We ran MS2 on LuCo3B2 (space group P6/mmm) and found that its longitudinal speed of sound is 6.44 km/s, its transverse speed of sound is 3.85 km/s and its Debye temperature is 580 K. Measurements on it find a Debye temperature of 476 K (calorimetric, specific heat). When RuO2 (space group P4_2/mnm) is calculated with DFT (LDA) (remark: the same as without the splitting, since it is a metal in LDA), the highest phonon at Γ with LO-TO splitting is 740 cm⁻¹. When Pb5(PO4)3Cl (space group P6_3/m) is calculated with DFT (LDA), the electronic permittivity is 4.58. We ran revPBE+D3 on Ba4Ru3O10 (space group Cmce) and found that its spin moment of Ru is 0.81 μB. When it is measured, the ordered moment is 1 μB (for Ru, roughly, the largest, on the Ru at the trimers' ends). When hcp Sc (space group P63/mmc) is calculated with vdW-DF3-opt2, the isotropic shear modulus is 33.8 GPa, the isotropic Young's modulus is 84.8 GPa, the isotropic Poisson's ratio is 0.253, the elastic constant C11 is 106 GPa, the elastic constant C12 is 38.9 GPa and the elastic constant C13 is 30.1 GPa. Measurements on Sc (P63/mmc) find a shear modulus of 29.1 GPa (CRC handbook value), a Young's modulus of 75.2 GPa (α, hcp, 300 K), a Poisson's ratio of 0.279 (hcp, α, 298 K), a C11 of 99.3 GPa (295 K, measured values compiled by Hearmon), a C12 of 45.7 GPa (hcp, single crystal, 298 K) and a C13 of 29.4 GPa (single crystal). We ran optB88-vdW on NdScO3 (space group Pnma) and found that its volume is 13.1 Å³/atom. In experiments on it, the volume is 12.91 Å³/atom (diffraction). When rhombohedral SbI3 (space group R-3) is calculated with hybrid DFT (HSE06), the volume is 49.3 Å³/atom. Measurements on it find a volume of 42.20 Å³/atom (diffraction). We ran vdW-DF2 on B2 YRh (space group Pm-3m) and found that its formation energy is -0.99 eV/atom. Measurements on it find a formation enthalpy of -152.2 kJ/mol (powder, direct synthesis calorimetry at 1473 K).